How well do first-principles methods describe C2N2Se (Pbca)?

Volume: calculated: r2SCAN+D3(BJ) 18.17 Å³/atom; rVV10 18.24 Å³/atom | lab: 20.38 Å³/atom (diffraction)